PBEsol run on CdCN2 (R-3m) (remark: without LO-TO splitting) finished: highest optical phonon frequency at Γ = 2042 cm-1
HSE06@PBE run on rutile GeO2 finished: calculated direct gap Eg,dir = 3.406 eV [lab value: band gap 4.6 eV (rutile, single crystal, spectroscopic ellipsometry)]
LDA run on Ruddlesden-Popper Ba2ZrO4 (I4/mmm) finished: V/N = 16.2 Å^3/atom [lab value: volume 17.16 Å³/atom (diffraction)]
PET-MAD-S 1.6+D3(BJ) (machine-learned potential) run on InGaO3 II, at a pressure of 6 GPa finished: orientation-averaged phonon thermal conductivity at room temperature = 26.50 W/(m·K), phonon thermal conductivity perpendicular to the c-axis at room temperature = 26.58 W/(m·K), lattice thermal conductivity parallel to c (300 K) = 26.33 W/(m·K), directionally averaged lattice thermal conductivity at room temperature without isotope scattering = 26.64 W/(m·K)